Computed values

Crystal & Space group & Case & Method & Remark & Result & expt. \\
\hline
Sc$_4$HfTiO$_{10}$ & Cm, monoclinic & mercury replacing scandium (site 1 of 4), sublattice concentration 1/12 & HSE06 & - & lattice constant a 10.26 Å; lattice constant b 3.906 Å; lattice constant c 10.43 Å; mean distance from the doped site to its 6 nearest neighbours 2.269 Å; change in volume per atom 1.291 % & - \\
1T-HfS2 & P-3m1 & Fe substituting for Hf, 1 in 9 & r²SCAN+rVV10 & - & lattice constant a 3.607 Å; lattice constant c 5.841 Å; mean distance from the doped site to its 6 nearest neighbours 2.437 Å; change in volume per atom -1.974 % & - \\
cubic MgScRhPd & F$\bar{4}$3m & - & r2SCAN & - & lattice constant a 6.365 Å; density 7.175 g/cm³; mean distance to the nearest neighbour 2.756 Å; shortest distance between two atoms 2.756 Å & - \\
MgPdAuZn & - & (110) film, about 13 Å thick & PBEsol & - & lattice constant a 4.421 Å; lattice constant b 6.252 Å; mean distance to the nearest neighbour 2.665 Å; height between the outermost atoms 11.41 Å & - \\
orthorhombic ScCo$_4$Al$_8$ & Immm & Al-site Hg (Hg$_{Al}$) (next to 5 Al, 4 Co and 1 Sc), 1 out of 16 & r2SCAN & - & lattice constant a 5.053 Å; lattice constant b 8.386 Å; lattice constant c 8.462 Å; mean distance from the doped site to its 10 nearest neighbours 2.728 Å; change in volume per atom 1.624 % & - \\
YSiO & R-3m & - & r2SCAN & - & lattice constant a 3.783 Å; lattice constant c 25.00 Å; density 4.276 g/cm³; mean distance to the nearest neighbour 2.299 Å; shortest distance between two atoms 2.252 Å & - \\
PtTeSe$_4$ & - & ultrathin sheet & r2SCAN & - & lattice constant a 3.807 Å; lattice constant b 6.590 Å; height between the outermost atoms 3.151 Å & - \\
MoPt2-type WPt$_2$ & - & Pt-site Sn (Sn$_{Pt}$), 1 out of 18 & r2SCAN & - & lattice constant a 2.776 Å; lattice constant b 3.993 Å; lattice constant c 8.320 Å; mean distance from the doped site to its 12 nearest neighbours 2.829 Å; change in volume per atom 1.322 % & - \\
HfZr2Ti3N6 & P2/m & - & r2SCAN & - & lattice constant a 5.415 Å; lattice constant b 3.134 Å; lattice constant c 7.664 Å & - \\
Ca2Ag4Zn3Al & C222 & Ga substituting for Zn (8-fold site), 1 in 9 & r2SCAN & - & lattice constant a 5.918 Å; lattice constant b 5.943 Å; lattice constant c 11.51 Å; mean distance from the doped site to its 8 nearest neighbours 2.811 Å; change in volume per atom 0.087 % & - \\
Ir3PtCu4 & C2/m & Ag substituting for Ir (next to 8 Cu, 2 Ir and 2 Pt), 16.7% Ag & r2SCAN & - & lattice constant a 7.452 Å; lattice constant b 7.539 Å; lattice constant c 5.297 Å; mean distance from the doped site to its 12 nearest neighbours 2.691 Å; change in volume per atom 1.197 % & - \\
CaMn2Sb2 & P-3m1 & - & PBEsol & not the ground state & lattice constant a 4.173 Å; lattice constant c 7.601 Å; density 5.701 g/cm³; mean distance to the nearest neighbour 2.702 Å; shortest distance between two atoms 2.594 Å & a = 4.536, c = 7.493 Å (single crystal, single-crystal XRD) \\